DFT results

| crystal | space group | theory | result | observed |
|---|---|---|---|---|
| SrFe2O4 | P21/m | the learned potential PET-OMATPES, at its own relaxed structure and not DFT's | MLIP-relaxed volume 13.07 Å³/atom; formation energy ΔEf with structures relaxed and evaluated by a machine-learned interatomic potential -2.024 eV per atom; ΔE_MLIP vs. competing phases (all phases MLIP-relaxed) 17 meV per atom | SrFe2O4 (P21/c): volume = 14.32 Å³/atom (diffraction) |
| BO4V | I-4 | r2SCAN | calculated bandgap energy 3.3 eV | - |
| ordered UAs0.5P0.5 | R-3m | the free ion's multiplets | effective magnetic moment of the free f ion at room temperature 3.7 Bohr magnetons | - |
| double perovskite O6SbSr2Y | - | an optimally tuned hybrid (PBE-based) | SR exact-exchange weight from optimal tuning 26.4 %; ⟨r²⟩ − ⟨r⟩² of the Wannier function used for tuning 1.14 Å² | - |